DFT results

Task: estimate the LDA result for ordered Ti0.5Zr0.5SnP in P4mm, #99.
Answer: theoretical band gap 0.00 eV

As measured, SrS (Fm-3m) has a volume of 27.27 Å³/atom (diffraction).
Task: estimate the GGA-PBEsol result for rock-salt SrS in Fm-3m.
Answer: volume 26.7 Å³/atom

Task: estimate the rigid-ion Morse (force field) result for Zn2TiSnO6 in R3.
Answer: volume 10.8 Å³/atom

Task: estimate the GGA-PBEsol result for Ba4AsTe2I in I4/mmm, #139 (on the lattice of Ba4SbTe2I) (remark: without LO-TO splitting).
Answer: highest zone-center phonon frequency 145 cm-1

Task: estimate the AM05 result for Mg2ZnO3 in Cc, #9 (-1.2% biaxial strain in the (001) plane).
Answer: theoretical band gap 2.57 eV

Q: What does LDA give for HgGa4P4Te in R3m, #160 (-2.4% biaxial strain in the (0001) plane)?
A: The density of states within about 0.2 eV of the Fermi level is 0.141 states/eV per atom, the energy relative to the unstrained cell is 11.33 meV/atom and the mean in-plane stress, positive in tension is -3.393 GPa.

Q: What does DD-PBE0 give for ruthenium(VIII) oxide in C2/c, #15 (at 6 GPa)?
A: The theoretical smallest direct gap is 4.498 eV.

Task: estimate the GGA-PBEsol result for YZn2Ge in P4/mmm, #123 (+2.4% biaxial strain in the (001) plane).
Answer: theoretical band gap 0.00 eV